Compound, Space group, System, Method, Result, measured
rhombohedral Zn2SnSiO6, "R3, no. 146", strained +3.38% in shear between [0001] and [1-100], GW (G₀W₀@PBEsol), computed direct band gap 3.489 eV, -
In2GaAlO6, Cm, +4.5% shear strain between [100] and [010], HSE06@PBE, computed direct band gap 3.179 eV, -
TiSiO4, P-6m2, +2% uniaxial strain along [1-100], HSEsol, computed direct band gap 5.756 eV, -
marcasite-type OsAs2, -, under biaxial strain of +0.5% in the (010) plane, HSE06@PBE, computed direct band gap 1.531 eV, -
Li2ZrWO6, R3, "-1.5% biaxial strain in the (0001) plane, other dimensions held", vdW-DF-cx, computed direct band gap 3.246 eV, -
rhombohedral LaYCr2O6, "R3, no. 146", under uniaxial strain of +2% in the [0001] direction, HSE03, computed direct band gap 4.167 eV; largest atomic spin magnetic moment 2.808 Bohr magnetons, -
hexagonal ZrSiC2, "P6_3mc, no. 186", -, HSE03, computed direct band gap 1.153 eV, -
orthorhombic CsPbClI2, "Pmmm, no. 47", -, WC, computed direct band gap 2.330 eV, -
monoclinic yttrium niobate, "P2/c, no. 13", under biaxial strain of -2% in the (010) plane, PBEsol, computed direct band gap 3.694 eV, "unstrained YNbO4 (C2/c): band gap = 4.1 eV (powder, absorption edge and luminescence excitation)"
trigonal CdZnSSe, "P3m1, no. 156", -, HSE06@PBE, computed direct band gap 1.997 eV, "Cd0.5Zn0.5S0.5Se0.5 (wurtzite, P63mc): band gap = 2.43 eV (film, 300 K, optical transmission)"
cubic Mg4ZrN4, "P-43m, no. 215", -, PBE, computed direct band gap 2.792 eV, -
Cd2ZnTe3, Cmc21, +2% biaxial strain in the (010) plane, LAK, computed direct band gap 1.441 eV, -
monoclinic Hf3SiO8, "C2/m, no. 12", -, PBEsol, computed direct band gap 2.628 eV, -
GeSb2STe3, -, "sheet, +1.5% uniaxial strain in its plane, at right angles to a shortest lattice vector", HSE03, computed direct band gap 0.533 eV, -
monoclinic CdZnO2, "Cm, no. 8", starting from monoclinic Cm structure 2, HSE06, computed direct band gap 1.543 eV, -
MoO3-II, P21/m, "+1% uniaxial strain along [010], other dimensions held", HSE06@PBE, computed direct band gap 4.216 eV, "MoO3 (orthorhombic alpha-MoO3, Pnma): smallest direct gap = 3.2 eV (nanostructure, diffuse reflectance spectroscopy)"